Computed values

RuFeIrSi [F-43m], (110) face, 4.2 Å thick film by r2SCAN+rVV10 => magnetic moment per atom 1.12 Bohr magnetons per atom
In2VO5 [Cmcm], (010) face, 10.7 Å thick film by r2SCAN => magnetic moment per atom 0.12 Bohr magnetons per atom
HoNi2B2C [I4/mmm] by PBEsol => magnetic moment per atom 0.61 Bohr magnetons per atom [experiment: saturation moment per atom = 1.667 μB (single crystal, in a saturating field, 2 K, SQUID magnetisation)]
Cs2RbMnO4 [Imm2], (100) surface, 6.3 Å film by r2SCAN => magnetic moment per atom 0.25 Bohr magnetons per atom
CoNiCu2 [R3m], (11-20) face, 7.4 Å thick film by HISS => magnetic moment per atom 0.74 Bohr magnetons per atom
CrPt [P4/mmm] by LDA => magnetic moment per atom 0.22 Bohr magnetons per atom
Pt5Ni4, (001)-oriented slab, ~8 Å thick ({210} of the parent cubic lattice) by HSE06 => magnetic moment per atom 0.72 Bohr magnetons per atom
ZrTiSn [I4/mmm], (100) face, 7.9 Å thick film by LDA => magnetic moment per atom 0.26 Bohr magnetons per atom
Pd2NiF8 [C2/m], (100) surface, 4.5 Å film by LDA+SOC (remark: not the ground state; doubtful) => magnetic moment per atom 0.08 Bohr magnetons per atom
Na2CrF4 [P21/c], (010) face, 18.7 Å thick film by HSE06 => magnetic moment per atom 0.57 Bohr magnetons per atom
Cr2SbTe6 [P-31m], (11-20) surface, 7.0 Å film by r2SCAN (remark: not the ground state) => magnetic moment per atom 0.56 Bohr magnetons per atom
TaTi2O6 [P-31m], (11-20) face, 7.4 Å thick film by HSE12s => magnetic moment per atom 0.11 Bohr magnetons per atom
Nb2FeGa3 [P63/mmc] by HISS => magnetic moment per atom 0.45 Bohr magnetons per atom
CoAgCu5 [R3m] by PBEsol => magnetic moment per atom 0.22 Bohr magnetons per atom
NiTaO4 [I41md], (110) face, 7.0 Å thick film by N12-SX => magnetic moment per atom 0.17 Bohr magnetons per atom
Ti4IrCu, (110)-oriented slab, ca. 8 Å thick, outermost copper exchanged for silver by r2SCAN => magnetic moment per atom 0.33 Bohr magnetons per atom